Within rSCAN, defect stannite zinc indium selenide (remark: doubtful: it includes the strain energy of another functional's geometry) is found to have a formation energy of -0.8 eV per atom.

AgAl (P-6m2) was studied in WC (remark: doubtful: it includes the strain energy of another functional's geometry), where its formation energy equals -0.1 eV per atom.

Within PET-OMat-S (machine-learned potential), Cs$_{3}$La$_{3}$Si$_{2}$I$_{4}$ (Cc, no. 9) is found to have a formation energy of -0.9 eV per atom.

Within LDA, Ga$_{4}$BiSb$_{3}$ (I4mm, no. 107) is found to have a formation energy of 0.0 eV per atom.

HfZr (C2/m) was studied in PET-OMAD-S (machine-learned potential), where its formation energy equals 0.0 eV per atom.

Within r2SCAN, NaLiNb4O10 (C2/m) (remark: doubtful: it includes the strain energy of another functional's geometry) is found to have a formation energy of -2.7 eV per atom.

HfPtSSe3 (Cm) was studied in PBE+D3(BJ), where its formation energy equals -0.9 eV per atom.

Hf$_{3}$Zr$_{2}$Sn (Pmm2, no. 25) was studied in r2SCAN (remark: doubtful: it includes the strain energy of another functional's geometry), where its formation energy equals -0.1 eV per atom.

Within PBE, Ti$_{2}$NbN$_{3}$ (I4/mmm, no. 139) (remark: doubtful: it includes the strain energy of another functional's geometry) is found to have a formation energy of -1.4 eV per atom.

A nanosheet of PbSnO$_{2}$ (Pmm2, no. 25) (layer number N = 1) was studied in LDA (remark: doubtful: it includes the strain energy of another functional's geometry), where its formation energy equals -1.3 eV per atom.

Within PET-OMAD-S (machine-learned potential), SnSi$_{2}$CGe$_{2}$ (Imm2, no. 44) is found to have a formation energy of 0.2 eV per atom.

ThRhAl (P-62m) was studied in SevenNet-0 (machine-learned potential), where its formation energy equals -0.9 eV per atom.

Zr2Ir (I4/mcm) was studied in PET-OMAD-S (machine-learned potential), where its formation energy equals -0.7 eV per atom.

Within PET-OMat-S+D3(BJ) (machine-learned potential), Ga$_{3}$Al$_{2}$N$_{5}$ (Cm, no. 8) is found to have a formation energy of -1.0 eV per atom.

La2C2IBr (Cm) was studied in MACE-MPA-0 (machine-learned potential) (remark: doubtful: it includes the strain energy of another functional's geometry), where its formation energy equals -1.1 eV per atom.

antimony sulfoiodide (P2$_{1}$/m, no. 11) was studied in r2SCAN (remark: doubtful: it includes the strain energy of another functional's geometry), where its formation energy equals -0.4 eV per atom. In the lab, SbSI (phase not stated) shows a formation enthalpy of -25.4 kcal/mol, or -0.367 eV/atom (vapour pressure measurement).

Na$_{3}$LiGa$_{4}$S$_{8}$ (P$\bar{4}$, no. 81) was studied in PBEsol, where its formation energy equals -1.0 eV per atom.

Within PBEsol, MgCuAl$_{2}$ (Cmcm, no. 63) is found to have a formation energy of -0.2 eV per atom. In experiments on MgCuAl2 (Cmcm), the formation enthalpy is -63.3 kJ/mol.

Within PBEsol, ZnN$_{2}$O$_{6}$ (Pa$\bar{3}$, no. 205) is found to have a formation energy of -0.7 eV per atom. Measurements on it find a formation enthalpy of -483.7 kJ/mol (298 K).

Sc2TaNbO8 (C2) was studied in PBE, where its formation energy equals -3.1 eV per atom.

A nanosheet of Sn$_{3}$S$_{2}$Se$_{4}$ (Cm, no. 8) (layer number N = 1) was studied in optB88-vdW (remark: doubtful: it includes the strain energy of another functional's geometry), where its formation energy equals -0.3 eV per atom.

Ni$_{6}$CuIn$_{2}$Au$_{3}$ (Pmm2, no. 25) was studied in PET-OMat-S (machine-learned potential), where its formation energy equals 0.0 eV per atom.

BaPbMoWO8 (I-4) was studied in BLYP, where its formation energy equals -2.5 eV per atom.

Within PET-OMAD-S (machine-learned potential), NbW$_{3}$Se$_{7}$S (Pm, no. 6) (remark: doubtful: it includes the strain energy of another functional's geometry) is found to have a formation energy of -0.6 eV per atom.

Within WC, PtIr$_{2}$PdGe$_{2}$Si$_{2}$ (Pm, no. 6) (remark: doubtful: it includes the strain energy of another functional's geometry) is found to have a formation energy of -0.6 eV per atom.

Within PBEsol, Co$_{4}$SiV (Pmc2$_{1}$, no. 26) is found to have a formation energy of -0.4 eV per atom.

Sn$_{5}$GeSi$_{2}$ (I$\bar{4}$2m, no. 121) was studied in PET-OMat-S (machine-learned potential), where its formation energy equals 0.1 eV per atom.

GeSi$_{5}$ (Imm2, no. 44) was studied in PBE (remark: doubtful: it includes the strain energy of another functional's geometry), where its formation energy equals 0.0 eV per atom.

CsKNa$_{8}$Ba$_{2}$ (P3m1, no. 156) was studied in PET-MAD-S 1.6 (machine-learned potential), where its formation energy equals 0.0 eV per atom.

HfZrCl$_{8}$ (P2, no. 3) was studied in optB88-vdW, where its formation energy equals -2.1 eV per atom.

Within PBEsol, ZrGa2-type TiAl$_{2}$ is found to have a formation energy of -0.4 eV per atom.

Within PBEsol, rubidium hexabromoantimonate(IV) (Fm$\bar{3}$m, no. 225) is found to have a formation energy of -1.3 eV per atom.